[PBE] PbSi₄CGe₄ [Imm2, orthorhombic]: DOS within ~0.2 eV of E_F = 0.141 states/eV per atom
[MACE-MPA-0 (machine-learned potential)] Mn-Co-Pt compound MnCoPt₆ [R3̄m, rhombohedral]: cell volume per atom = 15.4 Å³/atom
[PBEsol] Ti₂NbVN₄ (titanium niobium vanadium nitride) [C2/m, monoclinic], +2.4% biaxial strain parallel to (001): calculated E_gap = 0.00 eV
[LDA] MgGa₂As₂ (magnesium gallium arsenide) [Cmmm, orthorhombic], same cell size and shape as CdGa₂As₂: mean NN distance = 2.580 Å, average distance from the Mg site to its 6 nearest neighbors = 2.765 Å
[LDA] SbNbO₄ [Cmmm, orthorhombic]: calculated E_g^dir = 0.364 eV; vs observed: SbNbO4 (Pna21): band gap = 3.1 eV (powder)
[PBE] K₂SrCdSb₂ (potassium strontium cadmium antimonide) [Pmc2₁, orthorhombic] (remark: doubtful: it includes the strain energy of another functional's geometry): heat of formation = -0.62 eV per atom
[EAM (force field)] L10 NiFe [P4/mmm]: cell volume per atom = 11.3 Å³/atom; vs observed: volume = 11.49 Å³/atom (diffraction)
[GFN1-xTB (tight binding)] ZrTi₆N₇ (zirconium titanium nitride) [C2/m, monoclinic], +1.5% biaxial strain parallel to (001): E_strain = 6.034 meV atom⁻¹, mean biaxial stress (tension positive) = 5.774 GPa
[revPBE] Zn-Cu compound ZnCu₂ [I4/mmm, tetragonal], +1% biaxial strain parallel to (001): cell volume per atom = 13.1 Å³/atom
[PBE] CaRh₂O₄ (calcium rhodium oxide) [Fd3̄m, cubic]: unit cell dimension a = 8.977 Å, ρ = 5.690 g/cc, mean NN distance = 2.109 Å, shortest center-to-vertex distance in the Rh coordination polyhedron = 2.087 Å, maximum first-shell Rh–neighbour separation r_max = 2.087 Å
[LDA] ordered SnW₀.₅Mo₀.₅S₄ [Pmm2, orthorhombic], ε_[100] = +1.5%, uniaxial: calculated E_gap = 0.00 eV
[PBE0@PBE] Mo₃S₄Te₂, freestanding sheet, +1.6% uniaxial strain along the shortest lattice vector, other dimensions fixed: calculated E_gap = 2.63 eV